DFT (PBE) run on InAlGa₂O₆ (R3, No. 146), -3% biaxial strain in the (0001) plane, other dimensions held finished: energy relative to the unstrained cell = 32.15 meV/atom, mean in-plane stress, positive in tension = -17.10 GPa
DFT-LDA run on rock-salt indium nitride finished: volume = 12.4 Å³/atom; vs experiment: InN (P63mc): volume 15.39 Å³/atom (diffraction)
PBE+D3(BJ) run on Al2B2N3As (P3m1) finished: volume = 10.2 Å³/atom
rev-vdW-DF2 run on Ge₂SbAsTe₅ (P3m1, No. 156), +0.8% biaxial strain in the (0001) plane finished: volume = 29.1 Å³/atom
GFN1-xTB (tight binding) run on Ga₅InN₆ (Cm, No. 8), -1% biaxial strain in the (001) plane finished: volume = 13.4 Å³/atom
r2SCAN+D3(BJ) run on 1T-HfS2 (P-3m1) finished: lowest optical phonon at the zone centre (negative if imaginary) = 159.4 cm⁻¹
DFT (PBE) run on VTiCN (P4/mmm), -1% uniaxial strain along [001] finished: density of states within about 0.2 eV of the Fermi level = 0.527 states/eV per atom, mean Fermi velocity = 4.967 10⁵ m/s
WC run on Sc₂Lu₂Si₃ (P6̄m2, No. 187) finished: theoretical band gap = 0.00 eV
PET-OMAD-S (machine-learned potential) run on ZrNbSi₂O₈ (I4̄m2, No. 119), -1.5% biaxial strain in the (110) plane finished: volume = 10.6 Å³/atom
HSE06@PBE run on Rb3NbO8 (I-42m) finished: theoretical band gap = 5.10 eV
DFT-LDA run on Ga₄N₃Cl₃, two-dimensional crystal, +1% uniaxial strain along a shortest lattice vector (remark: doubtful) finished: ionization energy = 6.81 eV
DFT (PBEsol) run on HgPd₃ (Pm3̄m, No. 221) finished: density of states within about 0.2 eV of the Fermi level = 0.990 states/eV per atom, mean Fermi velocity = 3.524 10⁵ m/s, shear modulus (Hill average) = 40.94 GPa, Young's modulus (Hill average) = 113.9 GPa, elastic constant C11 = 202.4 GPa, elastic constant C12 = 161.4 GPa
HSE06@PBE run on Ga7AlP3As5 (Pm), -2% biaxial strain in the (001) plane finished: theoretical smallest direct gap = 1.833 eV
HSE06@PBE run on Zn₂CdMgO₄ (P3m1, No. 156), P3m1 order with 40% unlike pairs finished: theoretical band gap = 1.91 eV
DFT (PBE) run on NiPt (P4/nmm, No. 129) finished: Drude plasma energy (along c) = 5.511 eV, resistivity times mean free path, ρλ (mean over directions) = 6.065 10⁻¹⁶ Ω m², resistivity times mean free path, ρλ (in the basal plane) = 5.644 10⁻¹⁶ Ω m², resistivity times mean free path, ρλ (along c) = 7.129 10⁻¹⁶ Ω m²
PET-OMAD-S (machine-learned potential) run on Ge₂SiN₄ (R3m, No. 160), +1.5% biaxial strain in the (11-20) plane finished: volume = 9.6 Å³/atom